MACE-MPA-0 (machine-learned potential) gives Mo₅W₂ [C2/m, monoclinic] a volume of 15.8 Å^3/atom. When La2Al2I (P63/mmc) is measured, the volume is 29.14 Å³/atom (diffraction). PET-OMAD-S (machine-learned potential) predicts that La2Al2I [P63/mmc] has a volume of 28.2 Å^3/atom. DFT (PBEsol) gives Al5InAs6 [Cm] a volume of 23.7 Å^3/atom. In the lab, Pt (Fm-3m) shows a volume of 15.09 Å³/atom (diffraction). DFT (PBEsol) predicts that Pt [Fm-3m, cubic] has a volume of 15.0 Å^3/atom. MACE-MPA-0 (machine-learned potential) gives As₄BaCd₂O₁₄Sr [P1, triclinic] a volume of 15.0 Å^3/atom. DFT (PBEsol) predicts that HfZrCo2Ni2Si4 [C2/m] has a volume of 13.3 Å^3/atom. DFT (PBEsol) gives GaN₄ScY₂ [R3m, rhombohedral] a volume of 12.3 Å^3/atom. DFT-LDA gives AlAsInP [Pmn2₁, orthorhombic] a volume of 23.4 Å^3/atom. PET-OMat-S (machine-learned potential) predicts that CoMnNiPd [Pmm2, orthorhombic] has a volume of 12.7 Å^3/atom. When P2Si (Pa-3) is measured, the volume is 15.36 Å³/atom (diffraction). PBE+D3(BJ) gives P₂Si [Pbam, orthorhombic] a volume of 18.8 Å^3/atom. DFT (r2SCAN) predicts that C₇Ge₃Si₂ [Cm, monoclinic] has a volume of 11.6 Å^3/atom. Experimentally, CSi (F-43m) has a volume of 10.35 Å³/atom (diffraction). SCAN gives 3C-CSi [F-43m, cubic] a volume of 10.4 Å^3/atom. MACE-MPA-0 (machine-learned potential) predicts that AlO₆ScY₂ [P-6m2, hexagonal] has a volume of 13.0 Å^3/atom. In experiments on PV (P63/mmc), the volume is 13.62 Å³/atom (diffraction). DFT (PBEsol) gives NiAs-type PV [P6₃/mmc, hexagonal] a volume of 13.0 Å^3/atom. SevenNet-l3i5 (machine-learned potential) gives CHf₂N₂Ti [Imm2, orthorhombic] a volume of 11.4 Å^3/atom. PET-OMAD-S (machine-learned potential) gives ScInAl2N4 [Pm] a volume of 12.4 Å^3/atom. As measured, YTaO4 (P2/c) has a volume of 12.22 Å³/atom (diffraction). DFT (PBE) predicts that M'-YTaO4 [P2/c] has a volume of 12.6 Å^3/atom. DFT (PBEsol) gives GaInN₂ [P3m1, trigonal] a volume of 13.4 Å^3/atom. DFT (PBEsol) gives O₄SbV [I-4m2, tetragonal] (remark: not the ground state) a volume of 12.4 Å^3/atom. Experimentally, ClLi (Fm-3m) has a volume of 17.00 Å³/atom (diffraction). PET-MAD-S 1.6 (machine-learned potential) predicts that wurtzite ClLi has a volume of 20.5 Å^3/atom. r²SCAN+D3(BJ)-ATM gives AgAl₂Ti [P4/mmm, tetragonal] a volume of 15.9 Å^3/atom. Experimentally, Cl2NbS2 (C2/m) has a volume of 21.90 Å³/atom (diffraction). optB88-vdW gives Cl₂NbS₂ [C2/m, monoclinic] a volume of 21.8 Å^3/atom. Measurements on AsMgNa (P4/nmm) find a volume of 23.26 Å³/atom (diffraction). DFT (PBE) gives AsMgNa [P4/nmm, tetragonal] a volume of 23.4 Å^3/atom. DFT (PBEsol) predicts that BrCl₅Rb₂Sn [I4mm, tetragonal] has a volume of 29.4 Å^3/atom. DFT (r2SCAN) gives CuAu-type BiLi a volume of 23.9 Å^3/atom. MACE-MPA-0 (machine-learned potential) gives ZrGeSb [P4/nmm] a volume of 20.9 Å^3/atom. PET-MAD-S 1.6 (machine-learned potential) gives HfSe₄Sn [Pc, monoclinic] a volume of 23.8 Å^3/atom. rev-vdW-DF2 gives BiSbSe₄Sn [R3m, rhombohedral] a volume of 27.8 Å^3/atom. PET-MAD-S 1.6+D3(BJ) (machine-learned potential) gives Cl₂N₂SnZr [Pmm2, orthorhombic] a volume of 19.4 Å^3/atom. PET-OMat-S (machine-learned potential) gives Cd₂HgS₂Se [P3m1, trigonal] a volume of 27.6 Å^3/atom. MACE-MPA-0 (machine-learned potential) gives AsGa₂In₄P₅ [Cm, monoclinic] a volume of 25.2 Å^3/atom. PET-OMat-S (machine-learned potential) gives Ni₄PtRuSi₆ [I-42m, tetragonal] a volume of 13.7 Å^3/atom.